Calculated properties

## orthorhombic Ba<sub>2</sub>Hg(BO<sub>3</sub>)<sub>2</sub> in #41
r2SCAN0 results
computed smallest direct gap: 5.41 eV
ρ: 5.14 g/cm^3
E<sub>compound</sub> − E<sub>competing</sub> phases: 30 meV per atom

## rhombohedral Sn<sub>3</sub>GeS<sub>4</sub> in #146
HSEsol results
computed smallest direct gap: 1.73 eV
bandgap calculated with spin–orbit coupling (SOC): 1.64 eV
ρ: 5.05 g/cm^3
E<sub>compound</sub> − E<sub>competing</sub> phases: 25 meV per atom
observed: Ge0.25Sn0.75S (Pnma): smallest direct gap = 1.31 eV (nanostructure, diffuse reflectance), band gap = 1.27 eV (nanostructure, diffuse reflectance)